We ran DFT-PBE on substitutional germanium on the phosphorus site (GeP) (site 3 of 3) in ordered Ta0.25Nb0.75As0.25P0.75 [Cm] (on 1 of 9 sublattice sites) and found that its density of states within about 0.4 eV of the Fermi energy is 0.309 states/eV per atom. We ran rigid-ion Morse (force field) on the (001) surface of ScAlO3 perovskite [Pnma] (7.4 Å film) and found that its surface energy γ is 2.26 J/m². We ran DFT-PBEsol on α-cristobalite GeO2 (001) (9.0 Å thin film) and found that its surface energy γ is 1.61 J/m². When Cs2LiAgCl4 [P4mm] is calculated with DFT-PBEsol (remark: doubtful: the cell and its end members may not have kept one structure), the E_mix (ref. CsAgCl2 and CsLiCl2, both P4/nmm) is 3.687 meV atom⁻¹. We ran DFT (r2SCAN) on a neutral missing carbon atom (VC) (site 1 of 2) in epsilon-W2C (cell size N_atoms = 27) and found that its density of states within about 0.4 eV of the Fermi energy is 0.470 states/eV per atom. When ordered InS0.5Se0.5 [Cm] is calculated with PBE+D3(BJ), the V/N is 27.8 Å³ per atom. When a neutral missing selenium atom (VSe) (site 1 of 3) in ordered In0.5Ga0.5Se0.75Te0.25 [P3m1] (relative to the pure elements, supercell of 32 atoms) is calculated with vdW-DF-C09, the E_form is 2.30 eV. We ran SCAN on diamond cubic Si (111) [Fd-3m] (6.3 Å layer with hydrogen surface passivation) and found that its EA is 3.43 eV. We ran DFT-PBEsol on a neutral N vacancy (site 6 of 6) in In5AlN6 [P3m1] (36-atom cell) and found that its displacement d_max of the most displaced host atom is 0.166 Å. When AlSb (110) [F-43m] (13.1 Å thin film) is calculated with PET-OMat-S (machine-learned potential), the surface energy γ is 0.54 J/m². When In2AlSb3 [Pm] is calculated with DFT (r2SCAN), the formation enthalpy is -0.24 eV/atom. We ran PBE+D3(BJ) on SnSeS [P1] and found that its calculated band gap Eg is 0.71 eV. In experiments on SnSeS (alloy, P-3m1), the band gap is 1.59 eV (nanostructure, diffuse reflectance).